DFT results

formula & space group & system & method & result & measured \\
\hline
Ba2ZnGe & P21/m & - & DFT (r2SCAN) & reflectance at 450 nm 46 %; reflectance at 550 nm 39 %; reflectance at 633 nm 42 %; reflectance at 650 nm 42 % & - \\
AgBaLaO$_3$ & P2$_1$/m, monoclinic & - & DFT (r2SCAN) & C44 11.3 GPa; C55 10.8 GPa; C66 21.1 GPa; C15 5.3 GPa; C25 -0.3 GPa; C35 -1.7 GPa & - \\
Mg3Ir3Zn2B & P-62m & 193Ir Mössbauer spectrum & DFT (r2SCAN) & iridium isomer shift referenced to metallic iridium -0.40 mm/s & - \\
AuIrZn$_2$ & Cmmm, orthorhombic & - & DFT (r2SCAN) & Ir 5d projected DOS at the Fermi level (states/eV per Ir atom) 0.36; Au 5d projected DOS at the Fermi level (states/eV per Au atom) 0.033; Zn 3d projected DOS at the Fermi level (states/eV per Zn atom) 0.010 & - \\
AlHfZn & P$\bar{6}$m2, hexagonal & - & DFT (r2SCAN) & atomic volume 16.9 Å³ per atom & - \\
Cl$_6$HMoTl & P1, triclinic & - & r2SCAN+U+rVV10 & electric field gradient V$_{zz}$ at Tl 9.38 ×10²¹ V/m²; EFG asymmetry (Tl) 0.48; electric field gradient V$_{zz}$ at Mo -5.11 ×10²¹ V/m²; EFG asymmetry (Mo) 0.36; Mo quadrupolar coupling constant C$_Q$ (absolute value) 2.72 MHz; highest Mo NQR frequency 0.796 MHz & - \\
IrO$_6$SiSr & P312, trigonal & - & r2SCAN shifted to the HSE06 gap & calculated absorption edge offset above E$_g$ 0.04 eV; photon energy at which the direct absorption coefficient reaches 10 μm⁻¹ 2.13 eV; theoretical maximum power conversion efficiency of a 0.5 μm thick solar cell from direct absorption 27.5 % & - \\
NaSr2DyF8 & I-4m2 & - & DFT (r2SCAN) & heat of formation -4.12 eV/atom & - \\
Br$_7$FeTe & P1, triclinic & - & r2SCAN+U+rVV10 & 3d orbital population per Fe atom (occupied states) 5.9; occupied Fe 3d band centre relative to the VBM -5.37 eV; 5s orbital population per Te atom (occupied states) 1.9; occupied Te 5s band centre relative to the VBM -11.18 eV; 5p orbital population per Te atom (occupied states) 2.9; 4p orbital population per Br atom (occupied states) 5.3 & - \\
Ag$_2$InMg & P6$_3$/mmc, hexagonal & - & DFT (r2SCAN) & unscreened intraband plasma energy 6.95 eV; minimum Drude plasma frequency over polarization directions 5.38 eV; lowest-energy plasmon 9.63 eV; localized surface plasmon resonance quality factor −ε$_1$/ε$_2$ at 633 nm 0.40; solar absorptance α$_s$ (opaque) 28 %; luminous transmittance T$_{lum}$ for a 10 nm thin film 20 % & - \\
A15 chromium metal & - & - & DFT (r2SCAN) & C11 537 GPa; C12 144 GPa; C44 90.0 GPa & - \\
Br$_4$Cs$_2$Pt & P4/mmm, tetragonal & - & r2SCAN shifted to the HSE06 gap+SOC & n$_∞$ 1.77; high-frequency dielectric constant 3.12; refractive index at a wavelength of 589 nm 1.81; birefringence in the long-wavelength limit 0.165; Δn(589 nm) 0.190; photon energy at which the direct absorption coefficient reaches 1 μm⁻¹ 4.32 eV & - \\
nickelaustinite AsCaHNiO$_5$ & - & - & r2SCAN+U & atomic volume 10.9 Å³ per atom & volume 10.97 Å³/atom (diffraction) \\
Cs2GdScSe4 & P-3m1 & - & r2SCAN+rVV10 & 5p orbital population per Cs atom (occupied states) 6.0; occupied Cs 5p band centre relative to the VBM -8.40 eV; 5d orbital population per Gd atom (occupied states) 1.8; 4f orbital population per Gd atom (occupied states) 7.1; occupied Gd 4f band centre relative to the VBM -4.22 eV; 3d orbital population per Sc atom (occupied states) 1.5 & - \\
Ba$_2$InZn$_2$ & Cmmm, orthorhombic & - & DFT (r2SCAN) & Ba 5d projected DOS at the Fermi level (states/eV per Ba atom) 0.69; Zn 3d projected DOS at the Fermi level (states/eV per Zn atom) 0.005; In 5s projected DOS at the Fermi level (states/eV per In atom) 0.036; In 5p projected DOS at the Fermi level (states/eV per In atom) 0.83 & - \\
barium indium niobate (Ba$_2$InNbO$_6$) & P4/mmm, tetragonal & - & DFT (r2SCAN) & conduction-band effective mass parallel to the ab plane 0.33 m0 & - \\
BaNi$_2$Rh & R$\bar{3}$m, rhombohedral & - & DFT (r2SCAN) & magnetization M 0.00 μB per atom & - \\
O$_7$UY$_3$ & Cmcm, orthorhombic & - & r2SCAN+U & atomic volume 14.1 Å³ per atom & - \\
CeDy$_3$Rb$_4$S$_8$ & R$\bar{3}$m, rhombohedral & - & r2SCAN+rVV10 shifted to the HSE06 gap & n$_∞$ 2.00; high-frequency dielectric constant 4.00; refractive index at a wavelength of 589 nm 2.05; birefringence in the long-wavelength limit 0.075; Δn(589 nm) 0.086; V-number 26 & - \\
Cr$_3$O$_{13}$P$_3$ & P2$_1$/m, monoclinic & - & r2SCAN+U & electronic DOS at the Fermi energy 0.22 per eV per atom & - \\
CsS$_3$SiTl & P$\bar{1}$, triclinic & - & r2SCAN+rVV10 & average Bader charge of Cs 0.83 e; average Bader charge of Tl 0.60 e; average Bader charge of Si 2.68 e; average Bader charge of S -1.37 e & - \\
Zr4C3As & P63/mmc & - & DFT (r2SCAN) & real permittivity ε′ at 633 nm 5.1; imaginary part of the dielectric function at 633 nm 12 & - \\
Cu$_2$H$_3$KO$_{10}$Se$_2$ & C2/m, monoclinic & - & r2SCAN shifted to the HSE06 gap & refractive index at 589 nm at 24° to the c axis 1.71; real part of the refractive index for E ∥ b at 589 nm 1.73; index of refraction at 52° to the a-axis for a wavelength of 589 nm 1.79 & - \\
AsNi$_2$Y$_5$ & I4/mcm, tetragonal & - & DFT (r2SCAN) & Y 4d projected DOS at the Fermi level (states/eV per Y atom) 0.84; Ni 3d projected DOS at the Fermi level (states/eV per Ni atom) 0.37; As 4s projected DOS at the Fermi level (states/eV per As atom) 0.023; As 4p projected DOS at the Fermi level (states/eV per As atom) 0.12 & - \\